Crystal, Symmetry, Case, lab value, Functional, Remark, Result
Li2MnF6, No. 163, moments aligned ferromagnetically, -, PBE, -, energy of formation -2.67 eV/atom
Li2Ga2SiGe3O12, No. 1, -, -, RPBE, -, mean electron mass 0.38 m_e
SiC, No. 194, -, -, PBEsol, -, density of states within about 0.2 eV of the Fermi level 0.113 states/eV per atom; energy relative to the P3m1 structure 707.2 meV/atom
HfVS4, -, "2D sheet, strained +2% along both in-plane axes", -, MS2, -, work function 6.23 eV
MgCd2Se3, No. 4, uniaxially strained by +1% along [010], -, mBJ, -, mean electron mass 0.22 m_e
Li2HfWO6, No. 5, uniaxially strained by -0.8% along [001], -, PBE, doubtful, mean electron mass 2.77 m_e
WNbS2Se2, No. 187, -, -, PBE+D3(BJ), -, density of states within about 0.2 eV of the Fermi level 0.474 states/eV per atom
CuInS2, R-3m, -, "CuInS2 (I-42d): formation enthalpy -222 kJ/mol (give or take 0.034, from 902 to 1,110 K, by Knudsen-cell mass spectrometry)", PBE, -, energy of formation -0.35 eV/atom
Ti3Zn, No. 221, -, -, r2SCAN, -, density of states at the Fermi level 1.069 states/eV per atom; mean Fermi velocity 1.956 10⁵ m/s; shear modulus (Hill average) 56.09 GPa; Young's modulus (Hill average) 144.9 GPa; elastic constant C11 179.8 GPa; elastic constant C12 84.04 GPa
FeSi-type OsSi, P213, -, -, optB88-vdW, -, lowest optical phonon at the zone centre (negative if imaginary) 125.6 cm⁻¹
Zn4As2S, P4/mmm, -, -, PET-OMat-S (machine-learned potential), -, energy of formation 0.02 eV/atom
WSSe, Cm, -1.5% uniaxial strain along [010], -, GFN1-xTB (tight binding), -, volume 17.6 Å³/atom
Al4SbAs3, No. 215, +1.5% equibiaxial strain in (001), -, PET-OMAD-S+D3(BJ) (machine-learned potential), without LO-TO splitting, top optical phonon 381 cm-1
CrI2, P21, -3% uniaxial strain along [100], -, PBE+D3(BJ), -, net moment 0.00 μB/atom
BiNbO4, Cmmm, -, "BiNbO4 (P-1): optical gap 3.36 eV (at an unstated temperature, by diffuse reflectance, on a polycrystal)", PBE, -, computed smallest direct gap 1.469 eV
Sc5YN6, No. 10, -, -, PBEsol, -, density 4.715 g/cm³; mean distance to the nearest neighbour 2.237 Å; lattice constant a 5.559 Å; lattice constant b 3.208 Å; lattice constant c 7.855 Å; β of the conventional cell 90.02 °
Ni7Si4, No. 187, -, -, r2SCAN, -, density of states within about 0.4 eV of the Fermi level 0.458 states/eV per atom
CoCr2O4, F-43m, -1.5% biaxial strain in the (111) plane, -, PBE, -, "largest spin moment on one atom 2.820 μB; energy relative to the unstrained cell 5.027 meV/atom; mean in-plane stress, positive in tension -4.885 GPa"
Ni4GeSi3, R3, "+1% biaxial strain in the (0001) plane, other dimensions held", -, LDA, -, "density of states within about 0.2 eV of the Fermi level 0.334 states/eV per atom; energy relative to the unstrained cell 3.060 meV/atom; mean in-plane stress, positive in tension 4.214 GPa"
K4SnO4, No. 2, -1.5% equibiaxial strain in (001), -, PBEsol, -, computed band gap 2.46 eV
MnFe3, Pm-3m, +1.5% biaxial strain in the (001) plane, -, MEAM (force field), -, volume 12.0 Å³/atom
HfSn2SiO8, No. 47, -2% equibiaxial strain in (001), -, SevenNet-0 (machine-learned potential), -, "energy relative to the unstrained cell 17.12 meV/atom; mean in-plane stress, positive in tension -12.48 GPa"
alpha-Zr, -, -1.2% equibiaxial strain in (0001), -, r2SCAN, -, lowest optical phonon at the zone centre (negative if imaginary) 86.58 cm⁻¹
Mg2HfGeO6, No. 146, -, -, MACE-MPA-0 (machine-learned potential), -, energy of formation -2.77 eV/atom
W3MoO12, No. 75, -, -, PBE, doubtful, mean electron mass 0.24 m_e
InS, -, 2D sheet, -, HSE06@PBE, -, computed smallest direct gap 2.564 eV
CaI2, No. 186, constrained to the CdI2 lattice, unstrained CaI2 (P-3m1): band gap 6.0 eV, HSE06@PBE, -, computed band gap 4.30 eV
SnGeC6, No. 111, -, -, LDA, -, mean electron mass 0.53 m_e
SrNi2Bi2, P21/m, -, -, PBE, -, largest spin moment on one atom 0.000 μB
ZnSiO3, No. 72, -, ZnSiO3 (C2/c): volume 11.05 Å³/atom (diffraction), PBE, -, volume 14.4 Å³/atom
CdZnW2O8, No. 3, -3% equibiaxial strain in (001), -, PBEsol, -, lattice constant a 4.693 Å; lattice constant b 5.668 Å; lattice constant c 5.141 Å; density 8.182 g/cm³; mean distance to the nearest neighbour 1.890 Å; shortest distance from O to its first shell of neighbours 1.794 Å
SnSi2O6, No. 21, -, -, MACE-MPA-0 (machine-learned potential), -, volume 16.5 Å³/atom